formula & symmetry & system & functional & remark & result & lab value \\
\hline
Ba2Y2Ge2O & I4/mmm & (100) surface, 9.3 Å film & r²SCAN & - & work function 2.16 eV & - \\
Sr2CoWO6 & I4/m & - & GGA-PBEsol & not the ground state & density of states N(E) averaged over approximately EF ± 0.2 eV 0.458 states/eV per atom; spin polarization around the Fermi energy -99.33 %; largest on-site spin moment 2.562 Bohr magnetons & Sr2CoWO6 (P21/c): ordered moment 2.35 μB (powder, for Co, 4 K, neutron diffraction) \\
Sr2CaPt4Ga3 & P-4m2 & neutral platinum vacancy defect (site 1 of 3), 30-atom cell, from the pure elements & PET-OMat-S (machine-learned potential) & - & E_form 1.32 eV & - \\
perovskite SrIrO3 & Pnma & (100) surface, 11.2 Å film & GGA-PBEsol & doubtful: the cells may differ in a second way, such as a distortion that only some of them made, so their differences needn't come from the stated change & work function 5.04 eV & SrIrO3 (orthorhombic perovskite, Pnma): work function 5.3 eV (film, XPS secondary electron cut-off) \\
BaZrPd2Sb2 & P-3m1 & (11-20) surface, 9.1 Å film & HSE & - & ionization potential (IP) 3.67 eV & - \\
CaLa2Pt2 & P4/mbm & neutral Pt vacancy, 30-atom cell, from the pure elements & OFR2 & doubtful: it includes the strain energy of another functional's geometry & E_form 2.54 eV & - \\
SrAu2Al2 & I4/mmm & (100) surface, 8.6 Å film & r²SCAN & - & density of states N(E) averaged over approximately EF ± 0.2 eV 0.590 states/eV per atom & - \\
Ni3Cu7 & C2/m & - & GGA-PBEsol & - & lowest zone-centre optic mode frequency (negative when imaginary) 105.3 cm-1 & - \\